| Compound | Symmetry | System | Method | Result | experiment |
|---|---|---|---|---|---|
| Al<sub>6</sub>WNb | P4/mmm | at 12 GPa | WC | near-Fermi-level density of states (DOS, window half-width ≈ 0.2 eV) 0.421 states/eV per atom | - |
| VAgLaO<sub>4</sub> | P4/nmm | - | r2SCAN | net magnetization 0.0 Bohr magnetons per atom | - |
| Cu3Au-type SnPd<sub>3</sub> | - | - | PBEsol | mean atomic volume 16 Å³/atom | volume 15.61 Å³/atom (diffraction) |
| Mg4NPCl2 | I-4m2 | - | PET-OMAD-S (machine-learned potential) | mean atomic volume 17 Å³/atom | - |
| MnHfSr<sub>2</sub>O<sub>6</sub> | Fm-3m | - | PBE+U | mean atomic volume 13 Å³/atom | - |
| Ni<sub>4</sub>Fe<sub>3</sub>Mn | I4/mmm | - | PBE | mean atomic volume 11 Å³/atom | - |
| Sn<sub>3</sub>HfO<sub>8</sub> | I-42m | constrained to the HfZr<sub>3</sub>O<sub>8</sub> lattice | GLLB-SC | hole conductivity effective mass (directional harmonic mean) 1.865 m_0 | - |
| BiAsS<sub>3</sub> | - | 2D sheet | PBEsol | computed minimum vertical band gap 1.060 eV | - |
| θ-Ni<sub>2</sub>Si | P6<sub>3</sub>/mmc | - | LDA | E<sub>f</sub> -0.6 eV per atom | Ni2Si (orthorhombic, Pnma): formation enthalpy -34.1 kcal/mol, or -0.493 eV/atom (298 K) |
| paraelectric NbLiO<sub>3</sub> | - | (0001) in-plane biaxial strain of +1% | SevenNet-0 (machine-learned potential) | strain-induced change in total energy 1.550 meV atom⁻¹; average in-plane stress (σ<sub>xx</sub> + σ<sub>yy</sub>)/2 (tensile > 0) 2.194 GPa | - |
| Hf3C2 | P63/mmc | - | PET-MAD-S 1.6 (machine-learned potential) | E<sub>f</sub> -0.8 eV per atom | - |
| cubic ZnS | - | under uniaxial strain of +0.8% in the [001] direction | GW (G₀W₀@PBE) | computed band gap 3.1 eV | unstrained ZnS (sphalerite, F-43m): band gap 3.6 eV (at Γ) |